Compound; Space group; Case; Theory; Remark; Result; experimental value
IrCoGe2; P2_1, #4; -; PBE; -; lowest optical phonon at the zone centre (negative if imaginary) 85.91 cm⁻¹; -
Ca2ZnN2; I4/mmm; on the lattice of Sr2ZnN2; PBE; -; calculated smallest direct gap 0.970 eV; unstrained Ca2ZnN2 (crystalline Ca2ZnN2, I4/mmm): smallest direct gap = 1.9 eV (powder)
La2FeAlO6; R-3, #148; -; CHGNet 0.3.0 (machine-learned potential); -; lowest optical phonon at the zone centre (negative if imaginary) -42.86 cm⁻¹; -
Ba2ZrTiO6; Fm-3m, #225; -; PET-OMAD-S (machine-learned potential); -; volume 13.5 Å³/atom; -
NaFeHf2F11; C2/m, #12; -; r2SCAN; -; largest spin moment on one atom 3.730 μB; -
YSc2AlN4; I-4m2, #119; (001) biaxial strain, ε = +1.5%; PET-OMat-S (machine-learned potential); -; "energy relative to the unstrained cell 5.796 meV/atom; mean in-plane stress, positive in tension 5.058 GPa"; -
ordered CdS0.6Se0.4; R3m, #160; -; PET-OMAD-S+D3(BJ) (machine-learned potential); without LO-TO splitting; top optical phonon 301 cm-1; -
HfZr2TiN4; Imm2, #44; (001) biaxial strain, ε = +0.75%; PBE; -; volume 11.6 Å³/atom; -
Pt3CoSiGe3; Pm, #6; -; PBE; doubtful: it includes the strain energy of another functional's geometry; energy of formation -0.46 eV/atom; -
Zr3VN4; Pm-3m, #221; (001) biaxial strain, ε = +1%; PBEsol; -; "density of states within about 0.4 eV of the Fermi level 0.305 states/eV per atom; largest spin moment on one atom 1.858 μB"; -
InGa3Se3S; P3m1; +2% biaxial strain in the (0001) plane; HSE06@PBE; -; calculated smallest direct gap 0.931 eV; -
ordered Sn0.5Ge0.25Si0.25; Pm, #6; -; PBE; -; density of states within about 0.4 eV of the Fermi level 0.093 states/eV per atom; -